DFT results

With GFN1-xTB (tight binding), we obtain for Al3P2As (space group Imm2) a volume of 21.4 Å³ per atom.
Calculations on LaIr3GeSi (space group P6/mmm) (-4.5% (0001) biaxial strain) with PET-OMat-S (machine-learned potential) yield a volume of 16.5 Å³ per atom.
Calculations on Zr3N (space group R-3c) (-0.75% biaxial strain in the (0001) plane) with DFT-PBEsol yield a strain normal to the (0001) plane of 0.628 %.
With DFT-r2SCAN, we obtain for CuCo (space group P3m1) a density of states within about 0.2 eV of the Fermi level of 0.458 states/eV per atom, a mean Fermi velocity of 5.691 10⁵ m/s, a spin polarisation near the Fermi level of -38.70 % and a largest spin moment on one atom of 1.861 μB.
With DFT-PBEsol, we obtain for a free-standing 2D crystal of SnO2 (tin dioxide) (uniaxially strained in-plane by +2%, normal to a shortest lattice vector, remaining dimensions unchanged) an ionization potential of 8.30 eV.
With DFT-r2SCAN, we obtain for CuAsF4 (space group R-3m) a volume of 12.0 Å³ per atom.
With DFT (LDA), we obtain for a free-standing 2D crystal of TaS2 (tantalum disulfide) (remark: without LO-TO splitting) a highest zone-center phonon frequency of 380 cm⁻¹.
With DFT-PBE, we obtain for Pb2ZrTiO6 (PZT 50/50) (space group P4/mmm) a calculated smallest direct gap of 2.302 eV.
Calculations on Ge5C3 (space group P-43m) with DFT-PBEsol yield a lowest optical phonon at the zone centre (negative if imaginary) of 139.3 cm⁻¹.
Calculations on β-GaS (space group P63/mmc) (+2% biaxial strain in the (0001) plane) with vdW-DF-C09 yield a volume of 22.2 Å³ per atom. Experiment gives unstrained GaS (P63/mmc) a volume of 21.57 Å³/atom (diffraction).
With DFT-PBEsol, we obtain for CuSnO2 (space group Imma) ((100) biaxial strain, ε_∥ = +2%, ε_⊥ = 0) a net magnetic moment of 0.09 μB per atom.
Calculations on GeSiO4 (space group P1) (P1 chemical order, 50% hetero-pairs) with PBEsol+D3(BJ) (remark: doubtful: it includes the strain energy of another functional's geometry) yield a formation energy of -2.26 eV per atom.
Calculations on Ga3Al3N5As (space group Cm) (+1% (001) biaxial strain) with DFT-PBE yield a density of states within about 0.4 eV of the Fermi level of 0.045 states/eV per atom, an energy relative to the unstrained cell of 2.135 meV/atom and a mean in-plane stress, positive in tension of 2.697 GPa.
Calculations on WMoS2Te2 (space group P-6m2) ((10-10) biaxial strain, ε_∥ = +1.6%, ε_⊥ = 0) with rev-vdW-DF2 yield an energy relative to the unstrained cell of 3.611 meV/atom and a mean in-plane stress, positive in tension of 1.680 GPa.
With DFT (LDA), we obtain for Mn5CuSe6 (space group R-3) (remark: not the ground state) a formation energy of -0.29 eV per atom.
With PET-OMAD-S (machine-learned potential), we obtain for In3Ga2N5 (space group R3m) a bulk modulus of 144 GPa.
With DFT (LDA), we obtain for LuSe (lutetium monoselenide) (space group P6_3mc) a volume of 27.2 Å³ per atom. Measurements on LuSe (Fm-3m) find a volume of 21.67 Å³/atom (diffraction).
With DFT-PBEsol, we obtain for Pb4CdSnTe6 (space group P-3m1) (remark: doubtful: it includes the strain energy of another functional's geometry) a formation energy of -0.32 eV per atom.
With DFT-PBE, we obtain for MnFePt6 (space group Fm-3m) a formation energy of -0.28 eV per atom.
With PW91, we obtain for a sheet of H2MnO2 (-1% biaxial strain in its plane) an electron affinity of 1.15 eV.
Calculations on Ru2CoNiSi8 (space group R-3m) with DFT-r2SCAN yield a density of states within about 0.4 eV of the Fermi level of 0.366 states/eV per atom.
Calculations on YInF6 (space group P4/mmm) with HSE06@PBE yield a calculated smallest direct gap of 7.285 eV.
Calculations on TaNb3P4 (space group C2) (-1.5% strain along the [100] axis, no transverse cell relaxation) with rev-vdW-DF2 (remark: doubtful: the gap is so narrow that the bands may be crossed or inverted) yield a calculated smallest direct gap of 0.031 eV.
Calculations on CsLuC2O6 (space group C2/c) (-2% uniaxial strain parallel to [100]) with DFT-r2SCAN yield a calculated smallest direct gap of 5.247 eV.